Simulation summary

formula & symmetry & case & theory & remark & result & lab value \\
\hline
rhombohedral Sn2LiKBr6 & R3 & - & r²SCAN+D3(BJ)-ATM & - & hole mass (harmonic mean over directions) 0.582 m_e & - \\
rhombohedral Cr2Mo6Ti3Zr & R3m & - & MACE-MPA-0 (machine-learned potential) & - & lowest optical phonon at the zone centre (negative if imaginary) 96.78 cm⁻¹ & - \\
CuAg3 & P-6m2 & - & EAM (force field) & - & lowest optical phonon at the zone centre (negative if imaginary) 51.19 cm⁻¹ & - \\
orthorhombic TiAg2Cs2Se4 & C222 & - & r2SCAN & - & volume 31.2 Å³ per atom & - \\
TlCu2InCl6 & R-3 & - & PBEsol & - & shear modulus (Hill average) 5.14 GPa; Young's modulus (Hill average) 14.32 GPa; elastic constant C11 37.82 GPa; elastic constant C12 19.67 GPa; elastic constant C13 19.60 GPa & - \\
TiMo2NbC4 & Pmm2 & - & r2SCAN & - & volume 10.5 Å³ per atom & - \\
orthorhombic ZnPdLaCa & Amm2 & - & MACE-MPA-0 (machine-learned potential) & - & volume 25.9 Å³ per atom & - \\
trigonal In4PAsSb2 & P3m1 & - & PET-OMat-S (machine-learned potential) & - & elastic constant C44 17.15 GPa; Poisson's ratio (Hill average) 0.293; Vickers hardness (empirical estimate) 3.027 GPa; longitudinal speed of sound in a polycrystal 3.625 km/s; transverse speed of sound in a polycrystal 1.963 km/s; elastic Debye temperature 204.8 K & - \\
trigonal LaYO3 (lanthanum yttrium oxide) & P3m1 & under biaxial strain of -2.25% in the (0001) plane, other dimensions fixed & HSE06 & - & calculated band gap 5.64 eV & - \\
orthorhombic GaAgPdPt & Cmm2 & - & optB88-vdW & - & density of states within about 0.4 eV of the Fermi level 0.277 states/eV per atom & - \\
rhombohedral ZnZr2C & R-3m & - & HSE06 & - & calculated band gap 0.00 eV & - \\
orthorhombic NiMnYGe2 & F222 & - & PET-OMat-S (machine-learned potential) & - & highest zone-centre vibration of the computed cell 275.7 cm⁻¹; energy of mixing from YMn2Ge2 and YNi2Ge2 in the I4/mmm structure 29.98 meV/atom & - \\
orthorhombic TiTaSi & Cmcm & - & r2SCAN & - & calculated band gap 0.00 eV & - \\
Ti3Co & Immm & +3% shear strain between [100] and [001] & WC & - & density of states within about 0.2 eV of the Fermi level 1.198 states/eV per atom; mean Fermi velocity 2.409 10⁵ m/s; energy relative to the unstrained cell 2.734 meV/atom; shear stress 2.036 GPa & - \\
orthorhombic Co2WVZr2Si4 & C222 & - & AM05 & doubtful: it includes the strain energy of another functional's geometry & formation energy -0.52 eV per atom & - \\
orthorhombic CdAg2SiS4 & Pmn21 & under biaxial strain of +1.6% in the (010) plane, other dimensions fixed & HSE06 & - & calculated smallest direct gap 2.127 eV; energy relative to the unstrained cell 4.469 meV/atom; mean in-plane stress, positive in tension 1.929 GPa & unstrained CdAg2SiS4 (Pmn21): band gap 2.56 eV (powder, diffuse reflectance) \\
tetragonal TiAl (titanium aluminide) & P4/mmm & with the lattice vectors of MnAl & LDA & - & calculated band gap 0.00 eV & unstrained TiAl (phase not stated): band gap 0 eV (metallic, no gap) \\
hexagonal ZnPtLa2Si2 & P-6m2 & - & PBEsol & - & density of states within about 0.2 eV of the Fermi level 0.790 states/eV per atom; shear modulus (Hill average) 43.65 GPa; Young's modulus (Hill average) 113.2 GPa; elastic constant C11 165.1 GPa; elastic constant C12 64.22 GPa; elastic constant C13 68.32 GPa & - \\
hexagonal RuNiMo & P-6m2 & - & SevenNet-0 (machine-learned potential) & - & formation energy -0.07 eV per atom & - \\
rhombohedral PtLa2Te & R-3m & - & PBEsol & - & elastic constant C13 50.76 GPa; elastic constant C33 111.4 GPa; elastic constant C44 27.45 GPa; Poisson's ratio (Hill average) 0.324; longitudinal speed of sound in a polycrystal 3.466 km/s; transverse speed of sound in a polycrystal 1.770 km/s & - \\
Zr5Ru3 & P4/mmm & - & PBEsol & - & volume 18.0 Å³ per atom & - \\
orthorhombic SrBa2O3 & Immm & ε_[010] = -1.5%, uniaxial & PBEsol & - & energy relative to the unstrained cell 1.715 meV/atom; uniaxial stress, positive in tension -1.938 GPa & - \\
monoclinic FeC2N2S2 & C2/m & uniaxial strain ∥ [100]: +1.5%, transverse dimensions constant & HSE06 & not the ground state & net magnetic moment 0.57 μB per atom & - \\
SiGe & R-3m & +3% biaxial strain in the (11-20) plane & Tersoff (force field) & - & energy relative to the unstrained cell 21.02 meV/atom; mean in-plane stress, positive in tension 5.036 GPa & - \\